Computed values

Crystal  Space group  System  Theory  Volume per atom [Å³/atom]  measured
tetragonal RbAgC₂  No. 131  -  HSE  28.4  -
pyrochlore calcium pyrotantalate  -  [111] axis strained uniaxially by +0.8%  PET-MAD-S 1.6 (machine-learned potential)  12.9  unstrained Ca2Ta2O7 (Fd-3m): volume = 12.67 Å³/atom (diffraction)